When CdBe₃S₃Se (#25) ([100] axis strained uniaxially by +3%) is calculated with DFT-PBEsol, the energy relative to the unstrained cell is 5.156 meV/atom and the uniaxial stress, positive in tension is 3.249 GPa.
We ran DFT-r2SCAN on TiWGe (#107) and found that its phonon-limited resistivity at 300 K is 49 μΩ cm.
When Zr₄AuAg (#123) is calculated with DFT-HSE06, the lowest optical phonon at the zone centre (negative if imaginary) is 66.11 cm⁻¹.
When HfNb₂Au (#123) is calculated with DFT-HSE06, the calculated band gap is 0.0 eV.
When L12 Mn₃Ge (#221) ([001] axis strained uniaxially by +2.4%) is calculated with SCAN+rVV10, the net moment is 2.2 μB/atom. As measured, unstrained Mn3Ge (D0_22, I4/mmm) has a saturation moment per atom of 0.23 μB (298 K, composition Mn3.4Ge).
When MgCdInBi (#47) ([001] axis strained uniaxially by -2.4%) is calculated with r2SCAN+SOC, the density of states within about 0.2 eV of the Fermi level is 0.381 states/eV per atom and the mean Fermi velocity is 9.336 10⁵ m/s.
When VNO (P21/c) is calculated with DFT-PBEsol, the transverse speed of sound in a polycrystal is 4.819 km/s and the elastic Debye temperature is 776.2 K.
When MnIrTe (#216) is calculated with MACE-MPA-0 (machine-learned potential) (remark: without LO-TO splitting), the top optical phonon is 180 cm-1.
When Ag₃LuBr₆ (#146) is calculated with DFT-r2SCAN (remark: without LO-TO splitting), the top optical phonon is 172 cm-1.
We ran DFT-PBEsol on LiVO3 (Cm) and found that its volume is 15 Å³/atom.
When LiNa₂BiCl₆ (#146) is calculated with DFT-r2SCAN (remark: doubtful), the hole mass (harmonic mean over directions) is 3.396 m_e.
When Bi₂O₂Se (bismuth oxyselenide) (#139) (sheared by +3.6% between the [100] and [001] axes) is calculated with DFT-HSE06, the calculated band gap is 1.1 eV.
We ran evGW0@PBEsol on Zn₂SnSeS₃ (#8) and found that its calculated band gap is 2.8 eV.
We ran DFT-r2SCAN on CuTiP₂ (#129) (remark: doubtful: the average over energy may be far from the value at the Fermi level itself, and can even change the other way) and found that its density of states within about 0.2 eV of the Fermi level is 0.336 states/eV per atom.
When MoRh₂Cu (#139) is calculated with DFT-PBEsol, the phonon-limited resistivity at 300 K is 12 μΩ cm.
When Al₄AsSb₃ (#38) is calculated with DFT-r2SCAN, the longest distance from Al to its first shell of neighbours is 2.688 Å.
We ran PBEsol+U on ZnCN₂ (zinc carbodiimide) (#166) and found that its volume is 10 Å³/atom. In the lab, ZnCN2 (I-42d) shows a volume of 13.16 Å³/atom (293 K, diffraction).
When Sn₄Si₃C (#156) (+1.5% equibiaxial strain in (0001)) is calculated with DFT-HSE06 (remark: without LO-TO splitting), the top optical phonon is 552 cm-1.
When Ba₃Sc₄O₉ (#148) is calculated with MACE-MPA-0 (machine-learned potential), the volume is 15 Å³/atom.
When Y₈Si₅C (#82) (+2.4% equibiaxial strain in (001)) is calculated with DFT-r2SCAN, the lattice constant a is 8.789 Å, the lattice constant c is 8.781 Å, the density is 4.229 g/cm³, the mean distance to the nearest neighbour is 2.759 Å, the shortest distance from Y to its first shell of neighbours is 2.592 Å and the longest distance from Y to its first shell of neighbours is 3.654 Å.
We ran DFT-r2SCAN on HfS (hafnium monosulfide) (#109) (-3% equibiaxial strain in (001)) and found that its lowest optical phonon at the zone centre (negative if imaginary) is 128.7 cm⁻¹.
We ran SOGGA11 on CaZnPH (R-3m) and found that its energy of formation is -0.7 eV/atom.
When Ag2GaBO4 (I-4) (+0.75% biaxial strain in the (001) plane) is calculated with MACE-MPA-0+D3(BJ) (machine-learned potential), the energy relative to the unstrained cell is 0.455 meV/atom and the mean in-plane stress, positive in tension is 0.843 GPa.
We ran DFT-HSE06 on B₄PAsSb₂ (#121) (+3% equibiaxial strain in (001)) and found that its calculated smallest direct gap is 1.149 eV.
We ran DFT-PBEsol on SrPdCl6 (R-3m) (remark: doubtful) and found that its mean electronic relative permittivity is 6.061 and its long-wavelength refractive index (mean over directions) is 2.462.
When RbTl₂NbSe₄ (#121) (pressure: 1 GPa) is calculated with DFT-PBEsol, the volume is 30 Å³/atom.
We ran DFT-HSE06 on PbS₂ (lead disulfide) (#205) and found that its calculated band gap is 1.4 eV.
We ran DFT-PBEsol on MgGeAs₂ (magnesium germanium diarsenide) (#33) and found that its volume is 25 Å³/atom.
We ran bond-order (force field) on zinc-blende cadmium(II) telluride (#216) (-1% equibiaxial strain in (110)) and found that its volume is 34 Å³/atom. When unstrained CdTe (F-43m) is measured, the volume is 34.01 Å³/atom (diffraction).
We ran DFT-HSE06 on YZn3Cu2 (Cmmm) and found that its lowest optical phonon at the zone centre (negative if imaginary) is 64.64 cm⁻¹.
When AuAsTe (Cm) is calculated with MS2 (remark: doubtful: it includes the strain energy of another functional's geometry), the energy of formation is 0.0 eV/atom.
We ran revPBE0 on Sc₂In₂Ga₃N₇ (#160) and found that its calculated band gap is 2.7 eV.